Computed values

Q: What does DFT (PBEsol) give for Hf1 N6 Ti2 W3 in #156 (+1% biaxial strain in the (0001) plane)?
A: The near-Fermi-level density of states (DOS, window half-width ≈ 0.4 eV) is 0.384 states/eV per atom, the elastic strain energy is 3.800 meV per atom and the mean biaxial stress (tension positive) is 6.173 GPa.

Task: estimate the SevenNet-0 (machine-learned potential) result for Ba1 O6 Ru2 Sr1 in #225 (-3% biaxial strain in the (001) plane).
Answer: volume per atom 12.8 Å^3/atom

Task: estimate the DFT (PBEsol) result for Ge2 Ir1 Pt3 Si2 in #6 (+3% biaxial strain in the (010) plane).
Answer: theoretical energy gap 0.00 eV

Task: estimate the DFT (PBE) result for Al4 As3 B4 P5 in #156.
Answer: heat of formation -0.14 eV/atom

Task: estimate the PET-OMat-S (machine-learned potential) result for B1 In2 Sb3 in #44.
Answer: Debye temperature from elastic constants 229.8 K

Task: estimate the DFT (PBEsol) result for LiCaP in P-62m (+2% biaxial strain in the (0001) plane).
Answer: directionally averaged hole effective mass (harmonic mean) 0.315 m₀, elastic strain energy 4.595 meV per atom and mean biaxial stress (tension positive) 2.030 GPa

Task: estimate the optB88-vdW result for osmium(VI) oxide (OsO$_{3}$) in #221.
Answer: near-Fermi-level density of states (DOS, window half-width ≈ 0.2 eV) 0.389 states/eV per atom, average Fermi velocity 6.913 10⁵ m/s, G$_{H}$ 120.1 GPa, isotropic Young's modulus in the Voigt–Reuss–Hill (VRH) scheme 307.9 GPa, C11 588.0 GPa and C12 58.43 GPa

Task: estimate the PBE+D3(BJ) result for wurtzite aluminium nitride in #186.
Answer: G$_{H}$ 123.7 GPa, isotropic Young's modulus in the Voigt–Reuss–Hill (VRH) scheme 306.6 GPa, relative energy vs. the sphalerite-type polymorph -21.03 meV per atom, Poisson's ratio ν$_{H}$ in the Hill approximation 0.240 and empirical-model Hv 18.67 GPa
Experiment gives AlN (P63mc) a shear modulus of 130 GPa (polycrystal, ultrasonic), a Young's modulus of 345 GPa (bulk value), a Poisson's ratio of 0.25 (ceramic, 298 K) and a Vickers hardness of 12 GPa (ceramic, hot-pressed).

Task: estimate the PBE+U result for Ce3 Hf1 O8 in #123.
Answer: theoretical minimum direct band gap 2.214 eV

Task: estimate the DFT-LDA result for Ge1 Si7 in #12 (+1.5% biaxial strain in the (010) plane, other dimensions held).
Answer: theoretical minimum direct band gap 0.599 eV

Task: estimate the DFT (PBEsol) result for Ge1 Si3 in #5 (-1.5% biaxial strain in the (001) plane).
Answer: volume per atom 21.5 Å^3/atom

Task: estimate the HSE03 result for zinc blende ZnS in #216.
Answer: theoretical energy gap 3.20 eV
As measured, it has a band gap of 3.54 eV (sphalerite, 298 K).